Simulation summary

| Crystal | Symmetry | System | Theory | Remark | Result | experimental value |
|---|---|---|---|---|---|---|
| Ge1 O8 Si1 Th2 | I4̄m2 | - | r2SCAN | - | longitudinal speed of sound in a polycrystal 6.019 km/s; transverse speed of sound in a polycrystal 2.892 km/s; elastic Debye temperature 402.2 K | - |
| Ge1 Ir1(001) surface | Pnma | slab thickness = 9.4 Å | r²SCAN+rVV10 | - | work function 4.71 eV | - |
| C2 Ge2 Si3 Sn1 | P3m1 | Sb substituting for Sn (Sb_{Sn}), 1 of 4 replaced | PBEsol | - | density of states within about 0.4 eV of the Fermi level 0.188 states/eV per atom | - |
| Nb₂CSn MAX phase | P6₃/mmc | neutral Nb vacancy defect (Vac_{Nb}), calculated in a cell of 32 atoms | PBE | - | density of states within about 0.4 eV of the Fermi level 0.511 states/eV per atom | - |
| Hf1 Se2 Sn1 Te2 | Pm | - | PBE+D3(BJ) | - | formation energy -0.62 eV per atom | - |
| MnSe | R-3m | P substituting for Se, 1 in 14 | rSCAN | doubtful | net spin moment of the cell 0.001 μB; largest spin moment on one atom 4.249 μB | - |
| Ge1 Si1 Sn1 | Cm | - | PBEsol | doubtful: it includes the strain energy of another functional's geometry | formation energy 0.08 eV per atom | - |
| WAl12 | Im-3 | (001) surface, 3.8 Å film | PET-OMat-S (machine-learned potential) | - | surface energy 1.23 J/m² | - |
| ordered In₀.₅Ga₀.₅Se | P3̄m1 | freestanding sheet, 1 monolayer | HSE06@PBE | doubtful | electron affinity 4.14 eV | - |
| Al1 Ga1 In2 S6 | R3 | neutral antisite Ga on the In sublattice (Ga_{In}) (site 2 of 2), 30-atom supercell, referenced to the pure elements | MACE-MPA-0 (machine-learned potential) | - | formation energy 0.12 eV | - |
| ordered AlSb₀.₇₅As₀.₂₅ | P4̄3m | - | HSE06 | doubtful: it includes the strain energy of another functional's geometry | energy of mixing from AlAs and AlSb in the F-43m structure 25.76 meV/atom | - |
| Zr2TaCo2Si3 | Cmc21 | - | r²SCAN+rVV10 | - | density of states within about 0.4 eV of the Fermi level 0.598 states/eV per atom | - |
| rutile TiO₂(110) surface | - | slab thickness = 6.5 Å | SevenNet-l3i5+D3(BJ) (machine-learned potential) | - | surface energy 0.66 J/m² | TiO2 (rutile, P42/mnm): mean surface energy = 2.2 J/m² (calorimetry) |
| Ca1 Hg1 Sb1(101̄0) surface | P6̄2m | slab thickness = 13.8 Å | PBEsol | - | mean distance to the nearest neighbour 3.022 Å; distance between the film's outermost nuclei 11.73 Å; shortest distance between two atoms 2.871 Å | - |
| Bi5 Sb1 Te9 | Cm | freestanding sheet, number of layers: 2 | LDA | - | cleavage energy 0.29 J/m² | - |
| N3 Ti2 Zr1 | P2/m | neutral Ti vacancy defect (Vac_{Ti}) (site 3 of 3), calculated in a cell of 24 atoms | PBEsol | - | mean outward shift of the defect site's first shell of neighbours 0.070 Å; largest shift of a host atom 0.103 Å | - |
| YNi | - | (001) film, about 11 Å thick, with Si for the outermost Ni | r2SCAN | - | calculated band gap 0.00 eV | - |
| As1 P2 Sb1 | P1 | freestanding sheet, 1 monolayer | PBE+D3(BJ) | doubtful | ionization potential 3.83 eV | - |
| Cu1 Ga1 S1 Se1 | Cc | Cd substituting for Cu (Cd_{Cu}), doped with 25% cadmium and biaxially strained by +0.75% in the (001) plane (tetragonal {001}) | PBE | - | lattice constant a 7.865 Å; lattice constant b 7.868 Å; lattice constant c 6.919 Å; mean distance from the doped site to its 4 nearest neighbours 2.598 Å; change in volume per atom 5.363 % | - |
| Fe1 Ga3(001) surface | P4₂/mnm | slab thickness = 13.2 Å | PBE | doubtful | work function 4.43 eV | - |
| HfS2 | Pca21 | - | PBEsol | - | calculated band gap 0.99 eV | HfS2 (phase not stated): band gap = 2.0 eV (bulk) |
| Fe1 Nb1 O4(100) surface | Cmmm | slab thickness = 13.0 Å | revPBE | not the ground state | net magnetic moment 0.75 μB per atom | - |
| Ga2 O4 Zn1 | I4₁/amd | N substituting for O (N_{O}), 1 of 16 replaced | LDA | - | net spin moment of the cell 1 μB; largest spin moment on one atom 0.214 μB | - |
| C2 Si1 Zr1 | R3m | - | LDA | doubtful: it includes the strain energy of another functional's geometry | formation energy 0.06 eV per atom | - |
| ordered W₀.₅Mo₀.₅N | P6₃/mmc | neutral W vacancy defect (Vac_{W}), 32-atom supercell, referenced to the pure elements | PBEsol | - | formation energy -0.60 eV | - |
| B1 Be2 F2 K1 O3 | R32 | - | PBEsol | - | calculated widest gap near the Fermi level 6.175 eV; calculated gap between filled and empty levels 6.175 eV | optical gap = 8.43 eV (UV absorption edge) |
| Li1 Rh2 Si2 | P4/mbm | Sb substituting for Si (Sb_{Si}), 1 of 12 replaced | PBE | - | substitution energy 1.98 eV | - |
| Al5 Ga1 N6 | P3m1 | Se substituting for N (Se_{N}) (site 5 of 6), 1 of 24 replaced | PBEsol | doubtful | substitution energy 4.36 eV | - |
| SnSiO4 | Cmmm | (010) surface, 9.8 Å film | HSE06@PBE | - | ionization potential 8.35 eV | - |
| B2 ScAl | Pm3̄m | Pd substituting for Al (Pd_{Al}), 1 of 16 replaced | r2SCAN | - | substitution energy -0.68 eV | - |
| C2 Si1 Ti1 | P3m1 | - | PBEsol | - | lattice constant a 3.241 Å; lattice constant c 5.057 Å | - |
| Hg2 S3 Se1 Zn2 | P3m1 | neutral Hg vacancy defect (Vac_{Hg}) (next to 1 S and 3 Se), 32-atom supercell, referenced to the pure elements | SevenNet-0 (machine-learned potential) | - | formation energy 0.65 eV | - |